DFT results

- triclinic Hg8Cd7PdO16 (space group P-1, no. 2): HSE06 cell volume per atom 16.5 Å³/atom
- orthorhombic CsCdScSeS2 (space group Cmc2_1, no. 36): HSE06 cell volume per atom 28.2 Å³/atom
- trigonal RhPd5 (space group P-3m1, no. 164): r2SCAN cell volume per atom 14.8 Å³/atom
- tetragonal Cu4Ga3AlTe8 (space group P-4, no. 81): r²SCAN+rVV10 cell volume per atom 27.0 Å³/atom
- Ni8Cu3In4Sn4 (space group Amm2): r2SCAN cell volume per atom 15.8 Å³/atom
- Bi3Sb (space group R-3m): r²SCAN+D4 cell volume per atom 35.0 Å³/atom
- BaYB12 (space group P4/mmm): r²SCAN+rVV10 cell volume per atom 10.3 Å³/atom
- triclinic Y9Hf10N20 (space group P-1, no. 2): r2SCAN cell volume per atom 13.1 Å³/atom
- tetragonal CaPd5Zn2 (space group I4/mmm, no. 139): r2SCAN cell volume per atom 15.6 Å³/atom
- orthorhombic MgIrIn (space group Fddd, no. 70): r²SCAN+rVV10 cell volume per atom 19.2 Å³/atom
- hexagonal BaSi2 (space group P6/mmm, no. 191): r²SCAN+rVV10 cell volume per atom 24.9 Å³/atom [measured: volume = 26.87 Å³/atom (diffraction)]
- monoclinic Hf2Ta3C5 (space group C2/m, no. 12): r2SCAN cell volume per atom 11.6 Å³/atom